Calculated properties

We ran r²SCAN on cubic InNb<sub>6</sub>Sb [Pm-3, no. 200] and found that its mean Bader basin volume V<sub>Bader</sub> of Nb is 17.4 Å³, its mean Bader basin volume V<sub>Bader</sub> of In is 20.7 Å³ and its mean Bader basin volume V<sub>Bader</sub> of Sb is 23.2 Å³.
We ran r²SCAN on trigonal Ge<sub>2</sub>Pt<sub>2</sub>RhY [P-3m1, no. 164] and found that its 450 nm reflectance is 51 %, its 550 nm reflectance is 49 %, its 633 nm reflectance is 57 % and its 650 nm reflectance is 59 %.
When tetragonal ordered Ba<sub>0.8</sub>Sr<sub>0.2</sub>Ag [P4/mmm, no. 123] is calculated with r²SCAN, the formation energy is -0.23 eV/atom.
When orthorhombic CuRb<sub>2</sub>TaTe<sub>4</sub> [Fddd, no. 70] is calculated with r2SCAN+rVV10, the rubidium electric field gradient (V<sub>zz</sub>) is -1.65 ×10²¹ V/m², the quadrupole asymmetry parameter for rubidium is 0.35, the Rb quadrupolar coupling constant C<sub>Q</sub> (absolute value) is 5.33 MHz, the highest zero-field quadrupole resonance frequency of the Rb nuclei is 2.72 MHz, the copper electric field gradient (V<sub>zz</sub>) is -1.47 ×10²¹ V/m² and the quadrupole asymmetry parameter for copper is 0.27.
When NaCa2AcO4 [I4/mmm] is calculated with r2SCAN shifted to the HSE06 gap, the direct absorption onset at α = 1 μm⁻¹ is 5.13 eV, the theoretical absorption onset energy minus bandgap is 0.72 eV, the direct absorption onset at α = 10 μm⁻¹ is 5.98 eV, the α<sub>direct</sub> at λ = 589 nm is 0.00 per μm and the ideal solar cell efficiency for a 0.5 μm thick absorber with direct absorption only is 0.0 %.
When Cu3Zn5 [P4/mmm] is calculated with r²SCAN, the modulus of rigidity (G) is 37.6 GPa, the Young modulus is 103 GPa, the Poisson's ratio is 0.36, the crystallographic density D<sub>x</sub> is 8.39 g/cm³, the bulk modulus (K) is 124 GPa and the universal anisotropy factor A<sub>U</sub> is 14.
When hexagonal Ni<sub>5</sub>Pr [P6/mmm, no. 191] is calculated with r²SCAN, the cell volume per atom is 13.9 Å^3/atom. When it is measured, the volume is 14.12 Å³/atom (diffraction).
When monoclinic Ag<sub>2</sub>K<sub>2</sub>PuTe<sub>4</sub> [C2/m, no. 12] is calculated with r2SCAN+rVV10, the E(VB) − E(VB−1) in the spin channel of the valence-band maximum is 0.17 eV.